Simulation summary

PBE+D3(BJ) gives rhombohedral GaSbSeTe$_{2}$ (R3m) an atomic volume of 27.0 Å3/atom. rigid-ion Morse (force field) gives tetragonal Ba$_{3}$ZrSn$_{2}$O$_{9}$ (P4/mmm) (at a pressure of 8 GPa) an atomic volume of 13.7 Å3/atom. DFT (PBE) predicts that trigonal PbCdSe$_{2}$ (P3m1) (at a pressure of 2 GPa) has an atomic volume of 32.9 Å3/atom. EAM (force field) predicts that NiAg2Cu4 (I4mm) (at 4 GPa) (remark: doubtful: it relaxed to a cell whose proportions differ from the given one's by over 8%) has an atomic volume of 13.1 Å3/atom. SCAN gives hexagonal SiGe (P$\bar{6}$m2) (at a pressure of 2 GPa) an atomic volume of 20.9 Å3/atom. r²SCAN+rVV10 gives rhombohedral Cd$_{2}$SeTe (R3m) (-2% (0001) biaxial strain) an atomic volume of 30.7 Å3/atom. DFT-LDA predicts that tetragonal Sb$_{2}$RuCoO$_{6}$ (P4mm) (remark: doubtful) has an atomic volume of 11.4 Å3/atom. optB88-vdW gives wurtzite lithium chloride an atomic volume of 20.4 Å3/atom. When LiCl (Fm-3m) is measured, the volume is 17.00 Å³/atom (diffraction). DFT (PBE) predicts that hexagonal Sc$_{2}$H$_{3}$P$_{3}$O$_{9}$ (P6$_{3}$/m) has an atomic volume of 14.5 Å3/atom. When Sc2H3P3O9 (P63/m) is measured, the volume is 13.52 Å³/atom (293 K, diffraction). GFN1-xTB (tight binding) predicts that cubic MgZnGa$_{4}$O$_{8}$ (F$\bar{4}$3m) has an atomic volume of 11.3 Å3/atom. rigid-ion Morse (force field) gives trigonal MgZnO$_{2}$ (P3m1) an atomic volume of 11.8 Å3/atom. DFT (PBE) gives trigonal CdHgTe$_{2}$ (P3m1) (12% unlike-species pairs, P3m1 ordering) an atomic volume of 36.6 Å3/atom. r²SCAN+D3(BJ) predicts that cubic zinc monosulfide has an atomic volume of 19.3 Å3/atom. Measurements on it find a volume of 19.84 Å³/atom (diffraction). SevenNet-l3i5+D3(BJ) (machine-learned potential) predicts that rhombohedral MgNiTi$_{2}$O$_{6}$ (R3) (+1% (0001) biaxial strain) has an atomic volume of 10.4 Å3/atom. DFT-LDA gives orthorhombic bismuth selenide chloride (Pnma) an atomic volume of 25.4 Å3/atom. DFT (PBE) gives monoclinic HfNb$_{3}$O$_{8}$ (C2/m) an atomic volume of 12.2 Å3/atom. GFN1-xTB (tight binding) predicts that GaAl2PAs2 (P3m1) has an atomic volume of 22.0 Å3/atom. SevenNet-l3i5 (machine-learned potential) gives orthorhombic Sc$_{2}$AlInN$_{4}$ (Pmm2) (-0.8% (001) biaxial strain) an atomic volume of 11.2 Å3/atom. PET-MAD-S 1.6 (machine-learned potential) predicts that Hf2Nb2CN3 (R-3m) has an atomic volume of 11.5 Å3/atom. EAM (force field) gives orthorhombic Ti$_{3}$Al$_{5}$ (Pmmm) (uniaxially strained by -1% along [100]) an atomic volume of 16.6 Å3/atom. DFT (PBEsol) predicts that HfTiNbRuN4 (P2/m) has an atomic volume of 10.3 Å3/atom. PET-OMat-S (machine-learned potential) predicts that NaCl-type indium monoarsenide has an atomic volume of 23.8 Å3/atom. Experiment gives InAs (F-43m) a volume of 27.79 Å³/atom (diffraction). DFT (PBEsol) gives zinc-blende hafnium(III) nitride (at a pressure of 5 GPa) an atomic volume of 14.0 Å3/atom. In experiments on HfN (Fm-3m) at ambient pressure, the volume is 11.53 Å³/atom (diffraction). CHGNet 0.3.0+D3(BJ) (machine-learned potential) predicts that rhombohedral In$_{3}$AlN$_{4}$ (R3m) (+1.6% (0001) biaxial strain) has an atomic volume of 14.6 Å3/atom.